DFT results

When Al2O3 (C2/m) is measured, the band gap is 7.4 eV (θ). DFT-PBEsol predicts that θ-Al2O3 (C2/m) has a calculated maximum gap around the Fermi energy of 4.537 eV and a calculated energy of the lowest unoccupied state relative to the highest occupied state of 4.537 eV.

DFT-HSE06 gives strontium silver chromium selenide (SrAgCrSe₃) (P2₁/m) a calculated maximum gap around the Fermi energy of 0.932 eV, a calculated energy of the lowest unoccupied state relative to the highest occupied state of 0.932 eV and a max. atomic spin moment ms of 3.224 μ_B.

DFT-r2SCAN predicts that the point defect N_{O} (next to 2 Ca and 2 Sn) in calcium tin oxide (Ca₃Sn₂O₇) (Cmc2₁) (1/14 substitution) has a calculated maximum gap around the Fermi energy of 1.532 eV and a calculated energy of the lowest unoccupied state relative to the highest occupied state of 1.532 eV.

In the lab, undoped Cu2SiS3 (Cc) shows a band gap of 2.56 eV (powder). DFT-HSE06 gives the point defect Ga_{Si} in monoclinic Cu₂SiS₃ (Cc) (1/6 substitution) a calculated maximum gap around the Fermi energy of 2.378 eV and a calculated energy of the lowest unoccupied state relative to the highest occupied state of 0.000 eV.

DFT-HSE06 predicts that scandium silver zinc fluoride (ScAg₂ZnF₇) (Imm2) has a calculated maximum gap around the Fermi energy of 4.050 eV and a calculated energy of the lowest unoccupied state relative to the highest occupied state of 4.050 eV.

As measured, InS (Pnnm) has a band gap of 1.9 eV (orthorhombic). DFT-HSE06 gives InS (Pnnm) a calculated maximum gap around the Fermi energy of 2.206 eV and a calculated energy of the lowest unoccupied state relative to the highest occupied state of 2.206 eV.

DD-r2SCANH gives the point defect Ti_{Ge} in Bi₂Ge₃O₉ (P6₃/m) (1/6 substitution) a calculated maximum gap around the Fermi energy of 5.648 eV and a calculated energy of the lowest unoccupied state relative to the highest occupied state of 5.648 eV.

HISS gives MgSnPAs (I2₁2₁2₁) a calculated maximum gap around the Fermi energy of 2.156 eV and a calculated energy of the lowest unoccupied state relative to the highest occupied state of 2.156 eV.

HISS gives ordered AlP₀.₃₇₅As₀.₅Sb₀.₁₂₅ (Pm) a calculated maximum gap around the Fermi energy of 1.839 eV and a calculated energy of the lowest unoccupied state relative to the highest occupied state of 1.839 eV.

HSE06+D3(BJ) gives hafnium zirconium tin selenide (Hf₂ZrSnSe₈) (P3m1) a calculated maximum gap around the Fermi energy of 0.719 eV and a calculated energy of the lowest unoccupied state relative to the highest occupied state of 0.719 eV.

In the lab, undoped MgGeP2 (sphalerite, F-43m) shows a band gap of 2.0 eV. DFT-HSE06 predicts that Cu substituting for Mg in MgGeP2 (I-42d) (1 in 10) (remark: doubtful: a missing or small moment may come from starting with too little spin, or none) has a calculated maximum gap around the Fermi energy of 1.623 eV and a calculated energy of the lowest unoccupied state relative to the highest occupied state of 0.000 eV.

mBEEF gives GaAl₅P₃As₃ (Pm) a calculated maximum gap around the Fermi energy of 1.941 eV and a calculated energy of the lowest unoccupied state relative to the highest occupied state of 1.941 eV.